Simulation summary

the RPA on the volume (on r²SCAN's orbitals) run on ε-Zn(OH)2 finished: V_RPA = 10.87 Å^3/atom; vs experiment: volume = 10.72 Å³/atom (298 K, diffraction)
DFT (r2SCAN) run on nickel palladium phosphide Ni2PdP (I-4), (101) face, without spin polarization finished: E_surf = 1.54 J/m2
the RPA on formation and cohesion (on r²SCAN's orbitals) run on NiIn5 (Pmma) (remark: from fcc In) finished: E_f (RPA) = -0.07 eV atom⁻¹
DFT (r2SCAN) run on FePt2Be intermetallic (I4/mmm) finished: modulus of rigidity (G) = 61 GPa, modulus of elasticity = 167 GPa